DFT (r2SCAN) run on Sn, (111) thin film, thickness ≈ 8 Å, Sb substituted for the outermost Sn finished: work function = 4.60 eV
DFT (PBEsol) run on MoHfN2(11-20) (P-6m2), film thickness 7.4 Å finished: work function = 3.98 eV
DFT (r2SCAN) run on CuTi2(100) (I4/mmm), film thickness 4.3 Å finished: work function = 3.69 eV
DFT (PBE) run on orthorhombic NiSi(001) (Pnma), film thickness 11.3 Å finished: work function = 4.47 eV [expt.: NiSi (Pnma): work function 4.82 eV]
DFT (PBE) run on W3GeSi5 (Fmm2), (010) surface, 20.7 Å film finished: work function = 4.33 eV
DFT (r2SCAN) run on WC-type NbN(11-20), film thickness 4.4 Å finished: work function = 3.83 eV [expt.: NbN (phase not stated): work function 3.92 eV]
DFT (PBEsol) run on CrFe2 (P-3m1), (10-10) surface, 10.3 Å film finished: work function = 4.53 eV
DFT (LDA) run on WMoS4, Bi substituting for Mo in a sheet, 25% Bi finished: work function = 5.75 eV
DFT (PBE) run on CoAuAs2(11-20) (P-3m1), film thickness 7.7 Å finished: work function = 4.88 eV
DFT (PBE) run on Ru2CSi(100) (P21), film thickness 8.8 Å finished: work function = 4.19 eV
DFT (LDA) run on FePS3 (C2/m), nanosheet, thickness of 2 layers finished: work function = 5.41 eV [expt.: FePS3 (layered van der Waals crystal, C2/m): work function 4.9 eV ((001) face, UPS)]
DFT (LDA) run on NiPtGeSi(010) (P21/m), film thickness 3.5 Å finished: work function = 4.77 eV
DFT (r2SCAN) run on TiNb3O8(010) (Cmmm), film thickness 10.4 Å finished: work function = 3.96 eV
BLYP run on C40 VSi2(0001) (P6422), film thickness 12.6 Å finished: work function = 3.57 eV [expt.: VSi2 (P6222): work function 3.2 eV (298 K)]
DFT (r2SCAN) run on Ga3Zr(100) (I4/mmm), film thickness 7.8 Å finished: work function = 4.27 eV
PBE+rVV10L run on MgAl (R-3m), (11-20) surface, 9.2 Å film finished: work function = 3.60 eV
DFT (PBEsol) run on TaSe2, sheet finished: work function = 4.72 eV
DFT (PBEsol) run on Si3C (R3m), (11-20) surface, 9.9 Å film finished: work function = 4.74 eV
DFT (r2SCAN) run on WCoP(001) (Pnma), film thickness 6.7 Å finished: work function = 4.26 eV
DFT (PBEsol) run on InY2(11-20) (P63/mmc), film thickness 10.6 Å finished: work function = 3.51 eV
DFT (PBEsol) run on B11 AgTi(100), film thickness 8.6 Å finished: work function = 3.72 eV
DFT (PBE) run on MoTi(100) (Cmmm), film thickness 4.8 Å finished: work function = 3.54 eV
DFT (PBE) run on MoReS2Te2 (Imm2), (110) surface, 15.3 Å film finished: work function = 4.63 eV
vdW-DF-cx run on ReMoS4 (Pm), nanosheet, thickness of 2 layers finished: work function = 4.43 eV
r2SCAN+D4 run on Se(110) (Pbam), film thickness 10.9 Å finished: work function = 5.05 eV [expt.: Se (phase not stated): work function 5.9 eV (clean surface in vacuum)]
DFT (PBEsol) run on MoNbB4(11-20) (P6/mmm), film thickness 7.7 Å finished: work function = 4.99 eV
DFT (PBEsol) run on rutile-type RuO2(100), film thickness 8.9 Å finished: work function = 5.65 eV [expt.: RuO2 (P42/mnm): work function 4.9 eV]
DFT (PBE) run on ReSTe (P63mc), nanosheet, thickness of 2 layers (remark: doubtful) finished: work function = 3.69 eV
DFT (LDA) run on Fe2MgO3(001) (I4/mmm), film thickness 6.4 Å finished: work function = 3.17 eV
DFT (PBEsol) run on Ta (Pm-3n), (001) surface, 8.5 Å film finished: work function = 3.79 eV [expt.: Ta (Im-3m): work function 4.15 eV (single crystal, (001) face)]
DFT (PBEsol) run on FeCo2 (P-3m1), (0001) surface, 18.2 Å film finished: work function = 5.16 eV
DFT (PBEsol) run on LiTiO2 (I41/amd), (001) surface, 4.2 Å film (remark: doubtful) finished: work function = 2.29 eV